First-principles data

At the r2SCAN level, Be$_3$Zn$_2$S$_3$Se$_2$ [R3m] shows a volume of 17.7 Å³/atom. According to r2SCAN, LaIr3Rh2 [P6/mmm] has a volume of 17.5 Å³/atom. According to HISS, HfNbRuZn intermetallic [I4/mmm] has a volume of 16.5 Å³/atom. At the WC level, the sodium lithium gallium iodide Na$_2$LiGaI$_4$ [I4/mmm] shows a volume of 31.4 Å³/atom. At the r2SCAN level, GeSi4C5 [R3m] shows a volume of 10.6 Å³/atom. According to LDA, ordered Mg$_{0.2}$Zn$_{0.8}$S [R3m] has a volume of 19.7 Å³/atom. According to MS-PBEl, the zinc tungsten fluoride ZnWF$_6$ [P312] has a volume of 13.2 Å³/atom. At the LDA level, Zr2O [P-3m1] shows a volume of 15.4 Å³/atom. According to rev-vdW-DF2, Sn2PtS4Se2 [C2/m] (-1% biaxial strain in the (100) plane) has a volume of 22.8 Å³/atom. At the EAM (force field) level, AlPb intermetallic [P4/mmm] shows a volume of 24.6 Å³/atom. According to LDA, γ'-MoC (P = 8 GPa) has a volume of 9.9 Å³/atom. According to PBEsol, ordered HgSe$_{0.5}$Te$_{0.5}$ [P3m1] (+2.25% strain applied along the [1-100] axis) has a volume of 31.8 Å³/atom. At the HSE06 level, Co$_2$Ni$_3$Ag intermetallic [P4/mmm] (-0.75% biaxial strain parallel to (001)) shows a volume of 12.7 Å³/atom. According to HSE06, the zinc mercury oxide Zn$_2$HgO$_3$ [R-3m] has a volume of 12.1 Å³/atom. According to LDA, IrAl$_7$ intermetallic [Cmmm] has a volume of 14.7 Å³/atom. When Au3Cu (Pm-3m) is measured, the volume is 15.76 Å³/atom (diffraction). According to PET-MAD-S 1.6 (machine-learned potential), Au$_3$Cu intermetallic [I4/mmm] has a volume of 16.3 Å³/atom. According to PET-OMat-S (machine-learned potential), CaNiZn intermetallic [Imma] has a volume of 17.6 Å³/atom. At the PET-MAD-S 1.6 (machine-learned potential) level, Sr$_2$Ag$_2$AsPO$_8$ [Amm2] (-1% strain applied along the [010] axis) shows a volume of 14.6 Å³/atom. Experiment gives ZnSiO3 (C2/c) at ambient pressure a volume of 11.05 Å³/atom (diffraction). According to BEEF-vdW, ilmenite-type ZnSiO3 [R-3] (at 2.5 GPa) has a volume of 9.3 Å³/atom. At the r2SCAN level, CsPbBr$_2$Cl [Cmc2$_1$] shows a volume of 37.1 Å³/atom. According to Stillinger-Weber (force field), Zn$_5$Se$_3$STe [Cm] has a volume of 23.4 Å³/atom. Measurements on unstrained WP2 (Cmc21) find a volume of 14.64 Å³/atom (diffraction). According to PBEsol, WP2 [Cmc21] (+1% biaxial strain in the (100) plane) has a volume of 14.7 Å³/atom. At the HSE06 level, the scandium nickel rhodium boride Sc$_2$Ni$_3$Rh$_3$B$_4$ [Cmmm] shows a volume of 11.4 Å³/atom. According to LDA, Mg$_3$NSb [Pm-3m] has a volume of 15.8 Å³/atom. At the AM05 level, Sr$_2$Sn$_4$TeS$_5$ [C2] shows a volume of 26.6 Å³/atom. According to r2SCAN, AgIn intermetallic [P6$_3$/mmc] has a volume of 22.7 Å³/atom. According to optB88-vdW, the niobium tungsten molybdenum silicide NbWMo$_2$Si$_8$ [Pmmm] has a volume of 14.1 Å³/atom. When SrY2O4 (Pnma) is measured, the volume is 14.58 Å³/atom (diffraction). According to HSE06, CaFe2O4-type SrY$_2$O$_4$ has a volume of 14.6 Å³/atom. At the HSE06 level, the calcium aluminum oxide Ca$_3$AlO [Pm-3m] shows a volume of 22.6 Å³/atom. At the MACE-MPA-0 (machine-learned potential) level, the potassium niobium oxide K$_3$NbO$_4$ [Imm2] shows a volume of 24.3 Å³/atom. According to r2SCAN, the indium gallium aluminum phosphide InGa$_3$Al$_2$P$_6$ [Cm] has a volume of 21.2 Å³/atom. According to PBEsol, MgCdPt$_2$In$_2$ intermetallic [P-4m2] (-2% biaxial strain parallel to (001)) has a volume of 20.8 Å³/atom.